First-principles data

| crystal | symmetry | case | observed | theory | result |
|---|---|---|---|---|---|
| RhLaGe | P4/nmm, no. 129 | - | - | DFT (r2SCAN) | net moment 0.00 μB per atom |
| InOF (indium oxyfluoride) | Fddd, no. 70 | (110) surface | - | DFT (r2SCAN) | surface energy 0.89 J/m² |
| TiTeSe4 | Cmc21 | - | - | optB86b-vdW | exfoliation energy 20.1 meV/Å² |
| PtSrP | I41md, no. 109 | - | - | DFT (r2SCAN) | volume 21.4 Å³ per atom |
| CrSi2 (chromium disilicide) | I4/mmm, no. 139 | - | CrSi2 (P6422): volume = 12.02 Å³/atom (diffraction) | DFT (PBE) | volume 11.9 Å³ per atom |
| ZrCu2GeS4 | P2/m, no. 10 | - | - | DFT (r2SCAN) | net moment 0.00 μB per atom |
| BaSrO2 | P4/nmm | - | - | DFT (r2SCAN) | volume 19.3 Å³ per atom |
| Ca3Ni5In | Imma | - | - | DFT (r2SCAN) | energy of formation -0.17 eV per atom |
| Si in siliceous ferrierite with 4 Ge atoms | - | - | - | PBE-D4 | binding of CH3CN 72.4 kJ/mol; density 2.13 g/cm³; largest sphere that passes 3.7 Å |
| GaAcO3 | R-3c | - | - | DFT (r2SCAN) | volume 12.3 Å³ per atom |
| Si: silicon with 1 Al and 1 F added, in charge state +1, structure a33fa4 | - | - | - | PBEsol | energy from the start -0.31 eV |
| Ru: the Ru(0001) surface with 1 Cu, 1 O and 1 H added, structure 2a8e36 | - | - | - | DFT (r2SCAN) | energy from the start -0.81 eV |